First-principles data

Compound; Symmetry; System; Method; Remark; Highest-frequency Γ mode without LO–TO splitting [cm^-1]; experiment
TeO₂; Fdd2, no. 43; [100], [010] shear strain component = +1.5%; DFT (r2SCAN); without LO-TO splitting; 763; unstrained TeO2 (P43212): highest zone-centre phonon = 786 cm⁻¹ (single crystal, 85 K, Raman scattering)